betaII-lithium iron silicate by DFT-r2SCAN -> largest atomic moment 3.26 μB, magnetisation 0.00 T, lead of parallel spins over the best other order -5 meV per magnetic atom
AlHfCo₂ (No. 225) by DFT-r2SCAN -> largest atomic moment 1.17 μB, magnetisation 0.00 T, size of the spin polarisation at Fermi level 0.00 %, lead of parallel spins over the best other order -37 meV per magnetic atom; vs measured: saturation moment per atom 0.205 μB